Simulation summary

[r2SCAN+rVV10] tetragonal Cl₄Cs₂CuI₂ (space group I4/mmm): hole eff. mass (ab plane) = 0.94 m_e
[r2SCAN shifted to the HSE06 gap] monoclinic Rb₂Pt(H₂O₂)(CN)₄ (space group C2/c): RI (long-wavelength limit) = 1.77, high-frequency relative permittivity = 3.12, refractive index at a wavelength of 589 nm = 1.90, birefringence in the long-wavelength limit = 0.019, optical birefringence at 589 nm = 0.264, photon energy at which the direct absorption coefficient reaches 1 μm⁻¹ = 2.59 eV
[r2SCAN meta-GGA] tetragonal Ru₄Si₃V (space group P4/mmm), 99Ru nuclear gamma resonance (NGR) spectrum: Ru isomer shift δ (vs. Ru metal) = -0.38 mm/s, e²qQ for Ru = 0.02 mm/s, EFG tensor eigenvalue V_zz for Ru = 0.29 ×10²¹ V/m², quadrupole asymmetry parameter for ruthenium = 0.62
[r2SCAN meta-GGA] monoclinic FHoO₃Se (space group P2₁/c): m_h at 10° to the (001) plane normal = 1.6 m_e, hole effective mass along b = 7.5 m_e, effective hole mass along a direction 10° from the a axis = 9.0 m_e
[r2SCAN meta-GGA] monoclinic Ag₂F₆HHg (space group Pc): average QTAIM charge of Ag = 1.05 e, average QTAIM charge of Hg = 1.31 e, average QTAIM charge of H = 0.75 e, average QTAIM charge of F = -0.69 e
[r2SCAN meta-GGA] tetragonal Ga₂Ir₄NiZn (space group P4/mmm): L* (CIELAB colour) = 78, a* = 1, colour coordinate b* = 1, CIE 1976 a,b chroma = 1
[r2SCAN meta-GGA] tetragonal Ga₂Pt₂Sr (space group P4/nmm): EFG tensor eigenvalue V_zz for Sr = 1.22 ×10²¹ V/m², quadrupole asymmetry parameter for strontium = 0.00, magnitude of C_Q(Sr) = 8.96 MHz, highest pure quadrupole resonance frequency of strontium = 1.49 MHz
[r2SCAN meta-GGA] monoclinic CsF₇Sb₂ (space group C2/c): electron effective mass along the c axis = 1.2 m_e, effective electron mass in the b direction = 1.3 m_e, m_e*[100] = 6.8 m_e
[r2SCAN meta-GGA] monoclinic Au₄Cs₇F (space group C2/m): ρλ figure of merit along the worst transport axis = 92.6 ×10⁻¹⁶ Ω m², current spin polarisation P = 5 %
[r2SCAN+rVV10] triclinic C₁₄H₂₀MnN₂O₁₀ (space group P1̄): computed bandgap energy = 2.07 eV
[r2SCAN meta-GGA] monoclinic Ag₅BiO₄ (space group P2₁/c): average volume per atom = 16.5 Å^3/atom; vs expt.: volume 16.38 Å³/atom (diffraction)
[r2SCAN meta-GGA] orthorhombic AuGa₅Sr₂ (space group Cmcm): plasma frequency ω_p = 3.39 eV, RMS Fermi velocity = 5.22 ×10⁵ m/s, figure of merit ρ_0λ = 24.0 ×10⁻¹⁶ Ω m², lowest Drude plasma frequency = 2.60 eV, maximum plasma frequency = 3.73 eV, ρ × λ (best axis) = 19.1 ×10⁻¹⁶ Ω m²